First-principles data

When CCa2Fe2Ge2 (space group C2/m) is calculated with PET-OMat-S (machine-learned potential), the mean atomic volume is 16.9 Å³/atom.
When the strontium nickel germanide SrNiGe2 (space group Cmcm) ((010)-plane biaxial strain: +1.2%) is calculated with GGA-PBEsol, the mean atomic volume is 19.5 Å³/atom.
When the calcium cobalt antimonide CaCoSb2 (space group P4/nmm) (2 GPa) is calculated with LDA, the mean atomic volume is 20.8 Å³/atom.
We ran LDA on selenium(VI) oxide (space group Cmcm) (1 GPa) (remark: doubtful: it relaxed to a cell whose proportions differ from the given one's by over 8%) and found that its mean atomic volume is 14.8 Å³/atom. In the lab, SeO3 (P-421c) at ambient pressure shows a volume of 15.32 Å³/atom (diffraction).
We ran rMS-RPBEl on CoRhNi4Zn2C2 (space group I4/mmm) and found that its mean atomic volume is 10.9 Å³/atom.
When YCo3B2 (space group P6/mmm) is calculated with SevenNet-l3i5 (machine-learned potential), the mean atomic volume is 10.9 Å³/atom. In experiments on YCo3B2 (P6/mmm), the volume is 11.01 Å³/atom (diffraction).
When Ga3AsSb2 (space group Cm) is calculated with PET-MAD-S 1.6 (machine-learned potential), the mean atomic volume is 21.9 Å³/atom.
We ran CHGNet 0.3.0 (machine-learned potential) on SrPbH2O2ClBr (space group P3m1) and found that its mean atomic volume is 20.0 Å³/atom.